Computed values

| compound | symmetry | system | observed | functional | remark | highest phonon wavenumber at q = 0 (without LO–TO splitting) [cm⁻¹] |
|---|---|---|---|---|---|---|
| SrCaH4 | Pmn21 | - | - | PET-OMat-S (machine-learned potential) | without LO-TO splitting | 1081 |
| full-Heusler Ni2MnSb | - | - | - | PET-OMat-S (machine-learned potential) | without LO-TO splitting | 195 |
| K2NaFeF6 double perovskite | - | in the Rb2NaFeF6 lattice | - | PBE | without LO-TO splitting | 483 |
| ZnSnPAs | Pmm2 | +1% strain along [010], no Poisson relaxation | - | rev-vdW-DF2 | without LO-TO splitting | 299 |
| tetragonal SrTiO3 | I4/mcm | - | SrTiO3 (cubic perovskite, Pm-3m): highest zone-centre phonon 546 cm⁻¹ (earlier experimental reports) | PBE | without LO-TO splitting | 793 |
| Ta2RuN3 | P3 | - | - | MACE-MPA-0 (machine-learned potential) | without LO-TO splitting | 495 |
| ZnHgSeTe | Pmm2 | - | - | SevenNet-0 (machine-learned potential) | without LO-TO splitting | 157 |
| Li2PdO2 | Immm | +1% equibiaxial strain in (100) | - | PBE | without LO-TO splitting | 565 |
| HfNbC2 | P4/mmm | - | - | RPBE | without LO-TO splitting | 603 |
| romarchite (SnO) | - | -2.25% equibiaxial strain in (001) | - | PBE+D3 | without LO-TO splitting | 510 |
| Na2H6SeSO10 | P1 | - | - | r2SCAN | without LO-TO splitting | 3636 |
| Se | P3121 | +2.4% biaxial strain in the (0001) plane | unstrained Se (trigonal selenium, P3121): highest zone-centre phonon 237 cm⁻¹ (single crystal, A1, Raman) | revPBE+D3(BJ) | without LO-TO splitting | 208 |
| Al2PSb | R3m | under an applied pressure of 4 GPa | - | r2SCAN | without LO-TO splitting | 446 |
| Sc2MgO4 | R3m | under an applied pressure of 2.5 GPa | - | PBEsol | without LO-TO splitting | 666 |
| SrAg2O2 | I41/amd | - | - | PBEsol | without LO-TO splitting | 544 |
| HfZrO4 | Cmmm | +6.75% shear strain between [100] and [010] | - | SevenNet-l3i5+D3(BJ) (machine-learned potential) | without LO-TO splitting | 772 |
| δ-HfN | - | -3% [001] uniaxial strain | - | RPBE | without LO-TO splitting | 546 |
| rocksalt LiH | - | - | highest zone-centre phonon 592.4 cm⁻¹ | PBE+D3 | without LO-TO splitting | 661 |
| La2O3 | P-3m1 | -1.2% biaxial strain in the (10-10) plane | unstrained La2O3 (P-3m1): highest zone-centre phonon 408 cm⁻¹ (single crystal, Raman spectroscopy) | PET-MAD-S 1.6 (machine-learned potential) | without LO-TO splitting | 451 |
| TiWAl6 | P4/mmm | -2.4% (001) biaxial strain, out-of-plane dimension fixed | - | EAM (force field) | doubtful: it relaxed to a cell whose proportions differ from the given one's by over 8%; without LO-TO splitting | 316 |
| K3Cl2Br | I4/mmm | - | - | PET-OMAD-S (machine-learned potential) | without LO-TO splitting | 140 |
| B2 NiAl | - | - | - | EAM (force field) | without LO-TO splitting | 274 |
| CuPt-ordered GaAlAs2 | R3m | under an applied pressure of 1 GPa | - | GFN1-xTB (tight binding) | without LO-TO splitting | 332 |
| Hf2ZrTiO8 | P-42m | +1.5% equibiaxial strain in (001) | - | PBEsol | without LO-TO splitting | 719 |